DFT results

monoclinic Na₂NiO₄Zn [#13] by r²SCAN+U -> shear modulus of elasticity 74 GPa, modulus of elasticity 186 GPa
orthorhombic calcium magnesium oxide [#59] by r²SCAN -> shear modulus of elasticity 93 GPa, modulus of elasticity 226 GPa
cubic ordered In₀.₇₅Al₁.₂₅O₃ [#230] by HSE06 -> calculated band gap 4.26 eV
Bi2O2(TeO3) [Aem2] by HSE06 -> calculated band gap 3.14 eV; vs experimental value: band gap 3.21 eV
triclinic Ba₇HgO₂₈Sr₆ [#2], (032) surface plane by r²SCAN -> surface formation energy 0.31 J m-2
tetragonal Li₂RuSiSr [#129] by r²SCAN -> formation enthalpy -0.36 eV/atom
Ca4Fe14O25 [R32], (01-12) surface by r²SCAN+U -> surface formation energy 1.34 J m-2
Mg3Mo2Al18 [Fd-3m] by r²SCAN -> ρ_calc 3.23 g/cm3, energy above the convex hull of competing phases -13 meV per atom, atomisation energy per atom 3.68 eV/atom, D(EF) 0.28 per eV per atom
Rb3Cu3W2S7 [P21] by r²SCAN -> net spin moment 0.00 μB per atom
Y3Ni2RhSb3 [Imm2], (100) surface, no spin by r²SCAN -> work function φ 3.69 eV
rhombohedral NiTe₂Zr₂ [#166] by r²SCAN -> K0 35 GPa
orthorhombic LaN₅Ti₃V [#59], no spin by r²SCAN -> formation enthalpy -1.66 eV/atom